{"compound": "ordered Sb2S1.5Te1.5", "system": "nanosheet", "method": "optB88-vdW", "ionisation energy [eV]": 5.60}
{"compound": "MgGe3O4", "system": "nanosheet", "method": "SCAN", "remark": "doubtful", "ionisation energy [eV]": 5.65}
{"compound": "Bi2Sb2SeTe5", "system": "sheet", "method": "PBE", "ionisation energy [eV]": 5.15}
{"compound": "Pt2Pd2Se4Te3S", "system": "sheet", "method": "PBE0@PBE", "remark": "doubtful", "ionisation energy [eV]": 6.13}
{"compound": "WSeTe", "space_group": "P-3m1", "system": "nanosheet, 2 layers", "method": "PBE+rVV10L", "remark": "doubtful", "ionisation energy [eV]": 5.35}
{"compound": "ordered ZnSe0.5Te0.5", "space_group": "R3m", "system": "(11-20) surface plane, 8.4 Å film", "method": "PBE", "ionisation energy [eV]": 5.45}
{"compound": "Mo2S3Se", "space_group": "C2/m", "system": "sheet, 2 layers", "method": "PBE+D3(BJ)", "ionisation energy [eV]": 4.96}
{"compound": "MoSeS", "space_group": "P-3m1", "system": "sheet, 1 layer", "method": "PBE+D3(BJ)", "remark": "doubtful", "ionisation energy [eV]": 5.24}
{"compound": "PbBrI", "space_group": "R3m", "system": "sheet, 2 layers", "method": "LDA", "remark": "doubtful", "ionisation energy [eV]": 6.23}
{"compound": "TiGeO4", "space_group": "Pmn21", "system": "(100) surface plane, 7.3 Å film", "method": "HSEsol", "ionisation energy [eV]": 7.31}
{"compound": "ordered In0.5Ga0.5S0.5Se0.5", "space_group": "R3m", "system": "nanosheet, 3 layers", "method": "optB86b-vdW", "remark": "doubtful", "ionisation energy [eV]": 5.05}
{"compound": "zinc-blende GaSb", "space_group": "F-43m", "system": "(110) surface, 10.8 Å film", "experimental value": "ionisation energy = 4.91 eV ((110) face)", "method": "LAK", "ionisation energy [eV]": 4.62}
{"compound": "alpha-TeI", "system": "nanosheet, 2 layers", "method": "LDA", "ionisation energy [eV]": 5.28}
{"compound": "γ-InSe", "space_group": "R3m", "system": "sheet, 3 layers", "method": "r2SCAN+D3(BJ)", "ionisation energy [eV]": 5.75}
{"compound": "tetragonal BiOBr", "system": "nanosheet, 1 layer", "experimental value": "BiOBr (P4/nmm): ionisation energy = 5.94 eV (as-prepared powder, UPS)", "method": "PBEsol+D3", "ionisation energy [eV]": 7.13}
{"compound": "Bi2Te3", "space_group": "R-3m", "system": "nanosheet, 3 layers", "experimental value": "Bi2Te3 (R-3m): ionisation energy = 5.3 eV (photoemission threshold)", "method": "r2SCAN+D3(BJ)", "ionisation energy [eV]": 4.99}
{"compound": "TiO2-B", "system": "(001) surface plane, 12.5 Å film", "experimental value": "TiO2 (P42/mnm): ionisation energy = 7.36 eV (single crystal, (001) face, photoelectron spectroscopy)", "method": "PBE+U", "ionisation energy [eV]": 6.82}
{"compound": "InScZnO4", "space_group": "R3m", "system": "(11-20) surface plane, 6.8 Å film", "method": "PBE", "ionisation energy [eV]": 5.21}
{"compound": "MgCdZnTe3", "space_group": "P3m1", "system": "(11-20) surface plane, 4.5 Å film", "method": "PBEsol+D3", "ionisation energy [eV]": 5.62}
{"compound": "SnGe5S3Se3", "system": "nanosheet", "method": "HSE06", "remark": "doubtful: the step to a band edge, which was taken from another method's bands, may not hold here", "ionisation energy [eV]": 4.64}
{"compound": "ilmenite-type MgGeO3", "system": "(11-20) surface plane, 4.9 Å film", "method": "LDA", "ionisation energy [eV]": 7.16}
{"compound": "SnPbPt2S3Se5", "system": "nanosheet", "method": "PBEsol", "remark": "doubtful", "ionisation energy [eV]": 5.77}
{"compound": "Pt2SSe3", "space_group": "Pm", "system": "sheet, 1 layer", "method": "rev-vdW-DF2", "remark": "doubtful", "ionisation energy [eV]": 5.85}
{"compound": "wurtzite MgTe", "system": "(10-10) surface plane, 15.8 Å film", "method": "HSE06@PBE", "ionisation energy [eV]": 6.34}
{"compound": "SnBiSbTe4", "space_group": "R3m", "system": "sheet, 1 layer", "method": "LDA", "ionisation energy [eV]": 5.29}
{"compound": "CdSn3O4", "space_group": "Amm2", "system": "sheet, 1 layer", "method": "r2SCAN", "remark": "doubtful", "ionisation energy [eV]": 5.44}
{"compound": "Sb2Se2Te", "space_group": "R3m", "system": "sheet, 1 layer", "method": "LAK", "remark": "doubtful", "ionisation energy [eV]": 5.48}
{"compound": "Pb6S5Se", "space_group": "C2/m", "system": "(100) surface plane, 12.8 Å film", "method": "RPBE", "ionisation energy [eV]": 4.39}
{"compound": "GaN", "system": "(110) slab, about 10 Å thick, with In for the outermost Ga", "method": "PBEsol", "ionisation energy [eV]": 4.76}
{"compound": "beta-ZrNCl", "system": "nanosheet, 2 layers", "method": "vdW-DF-cx", "ionisation energy [eV]": 6.64}
{"compound": "MgZn2Te3", "space_group": "Imm2", "system": "(100) surface plane, 6.5 Å film", "method": "LDA", "ionisation energy [eV]": 5.57}
{"compound": "ordered InTe0.25Se0.25S0.5", "space_group": "Cm", "system": "nanosheet, 1 layer", "method": "HSE06@PBE", "remark": "doubtful", "ionisation energy [eV]": 6.03}